compound	space group	case	method	result	observed
B2 CdO	-	-	PBE0	formation energy -0.59 eV per atom	CdO (cubic, Fm-3m): formation enthalpy -60.86 kcal/mol (298 K)
Mg<sub>2</sub>Si	Fm-3m, #225	-	r2SCAN	volume 21.2 Å³ per atom	volume 21.34 Å³/atom (diffraction)
Ag2Se	P212121	-	r2SCAN	bulk modulus 65 GPa	-
Y<sub>2</sub>Zn<sub>17</sub>	R-3m, #166	-	PBEsol	formation energy -0.27 eV per atom	formation enthalpy -533 kJ/mol (298 K, Zn vapour pressure)
α-Fe<sub>2</sub>O<sub>5</sub>P	-	-	r2SCAN+U	shear modulus 52 GPa; Young's modulus 138 GPa	-
kesterite Ag<sub>2</sub>GeS<sub>4</sub>Zn	I-4, #82	-	HSEsol	static dielectric constant 8.4	-
Sn5S6	C2/m	-	r2SCAN+rVV10	volume 25.9 Å³ per atom	-
Zr3C2S	P63/mmc	-	r2SCAN	width of the hyperbolic range of photon energy 0.00 eV; chroma C* 12; lightness L* 72; redness a* 3; yellowness b* 12; least plasma energy over polarisations 2.43 eV	-
La<sub>7</sub>Pt<sub>3</sub>	P6<sub>3</sub>mc, #186	-	r2SCAN	net magnetic moment 0.00 μB per atom	-
Tl2CeSe3	P2_1/m, no. 11	-	a photodiode's simulation (drift-diffusion, with HSE06's gap and AMSET on r2SCAN's bands)	photodiode bandwidth 0.73 GHz; bandwidth-efficiency product 0.73 GHz; saturation current density 57.7 A/cm²; quantum efficiency at 530 nm 100 %	-
SrSc2Te4	Pnma	(100) surface	r2SCAN	surface energy 0.40 J/m²	-
ScSbS3	P21/m	-	r2SCAN	electronic permittivity 8.16	-